Calculated properties

Within PET-OMat-S+D3(BJ) (machine-learned potential), YInS3 (Cmc21) is found to have a shear modulus (Hill average) of 13.50 GPa, a Young's modulus (Hill average) of 36.06 GPa and a Poisson's ratio (Hill average) of 0.336. Within N12, rock salt TaC (+3% [111] uniaxial strain) is found to have a volume of 10.9 Å³/atom. Experimentally, unstrained TaC (Fm-3m) has a volume of 11.04 Å³/atom (diffraction). Within DFT (r2SCAN), Na2PbI4 (Cmmm) (biaxial ε_∥ = -2.4%, (001) plane) is found to have a volume of 37.8 Å³/atom. Within optB88-vdW, In3Al3As2N3Sb (Cm) (remark: doubtful: it includes the strain energy of another functional's geometry) is found to have an energy of mixing from In3Al3As5Sb and In3Al3N5Sb in the Cm structure of 155.4 meV/atom.